| crystal | symmetry | system | method | computed E_gap [eV] | experiment |
|---|---|---|---|---|---|
| Ta3Nb4Co6 | R-3m | - | DFT-r2SCAN | 0.00 | - |
| RuO4 | C2/c | - | HSE06+D3(BJ) | 3.50 | - |
| In3Sc4N7 | I4/mmm, No. 139 | biaxial ε∥ = -0.5%, (001) plane | DFT-PBEsol | 0.35 | - |
| Pt4GeTe5 | R-3m | +2.4% biaxial strain in the (11-20) plane, other dimensions held | DFT-HSE06 | 0.00 | - |
| MgLi2SiS4 | I-4, No. 82 | biaxial ε∥ = -2%, (001) plane | DFT-HSE06 | 4.61 | - |
| alpha-krypton difluoride | - | at p = 1 GPa | HSE06+D3 | 5.31 | - |
| PbFeTeO6 | P312, No. 149 | - | DFT-HSE06 | 1.87 | - |
| V2ZnMg3O8 | R-3m, No. 166 | ε = +2.4% along [0001], all other strain components zero | DFT-PBEsol | 0.00 | - |
| In3Ru | P42/mnm, No. 136 | +3% equibiaxial strain in (110), other strain components zero | CAM-B3LYP | 2.67 | - |
| CaAg2SiS4 | Pmn21, No. 31 | biaxial ε∥ = +3%, (001) plane | B3LYP | 3.21 | - |
| K4Au2PBi | Amm2, No. 38 | uniaxial strain ε = +2% along [100] | DFT-HSE06 | 1.55 | - |
| PdNi12Ag3 | P4/mmm | - | DFT-HSE06 | 0.00 | - |
| Sc4ZnC2Pb | P-6m2, No. 187 | - | DFT-HSE06 | 0.00 | - |
| Al4YLaCa2Si4 | C2/m, No. 12 | - | DFT-r2SCAN | 0.00 | - |
| Sc2AsSb | R-3m, No. 166 | biaxial ε∥ = -0.75%, (10-10) plane | DFT-r2SCAN | 0.00 | - |
| AlCo2Mo2 | Immm, No. 71 | at the lattice parameters of Ti2Co2Al | DFT-HSE06 | 0.00 | - |
| CrCdKBr6 | P312, No. 149 | - | DFT-HSE06 | 3.19 | - |
| Ga3InN4 | R3m, No. 160 | shear strain of +4.5% between the [0001] and [1-100] directions | DFT-r2SCAN | 0.88 | Ga3InN4 (alloy, P63mc): band gap 2.55 eV (film, 105 nm, 295 K, optical transmission) |
| C10H22MnN4O16P4 | P-1, No. 2 | - | PBEsol+DMFT | 3.96 | - |
| BScN2 | P-3m1, No. 164 | - | r²SCANh | 1.06 | - |
| C3H8ClNO4 | P21/c, No. 14 | - | PBE0 | 9.04 | - |
| TiW2 | Cmcm, No. 63 | at the lattice parameters of W2Mo | PBEsol+DMFT | 0.00 | - |
| AlBN2 | R3m, No. 160 | - | DFT-PBEsol | 3.01 | - |
| Cd2MgTe3 | Cm, No. 8 | at the lattice parameters of MgZn2Te3 | HSEsol | 2.53 | - |
| Ga3ZnCu4 | R-3m, No. 166 | at the lattice parameters of Co4ZnGa3 | HSE03 | 0.00 | - |
| Co6Fe3Al2In | Immm | - | DFT-HSE06 | 0.00 | - |
| mercury(II) chloride | Cmc21, No. 36 | at the lattice parameters of HgBr2 | HSE06@PBE | 4.32 | unstrained HgCl2 (Pnma): band gap 4.4 eV |
| Sn2AgScSe4 | P1, No. 1 | - | DFT-HSE06 | 0.93 | - |
| Ga2CdSiO6 | R3, No. 146 | - | TPSS | 2.32 | - |
| HfVSe3Te | P3m1 | - | r²SCAN+rVV10 | 0.00 | - |
| CaGaAsO | P63mc | +0.75% shear strain between [0001] and [1-100] | DFT-HSE06 | 2.43 | - |
| Ba3Sc2HfO9 | P-3m1 | - | DFT-PBEsol | 0.00 | - |